Computed values

Within r²SCAN+D4, with independent particles, Bi₄Te₂Se (#164) is found to have an imaginary part of the film's refractive index at 248 nm of 2.29 and a film n at 248 nm of 0.97. Within HSE06, Cu₂CdSiSe₂S₂ (#5) is found to have a theoretical bandgap energy of 1.89 eV. Zn₂Ge₃O₈ (#12) was studied in r2SCAN, where its mean atomic volume equals 10.4 Å3/atom. As measured, Zn2Ge3O8 (P4332) has a volume of 10.65 Å³/atom (diffraction). Cu₅O₂(PO₄)₂ (#2) (temperature: 300, mass of: P, mass: 74.9) was studied in Boltzmann equation in r²SCAN+U, with P's mass set to 74.9 (remark: without scattering by spins), where its κ_ph along b (300 K, Peierls–Boltzmann equation, r²SCAN+U, mass substitution on one element) equals 1.66 W m-1 K-1 and its phonon thermal conductivity in the c direction at room temperature from the BTE with r2SCAN+U force constants and an artificial mass for one element equals 1.53 W m-1 K-1.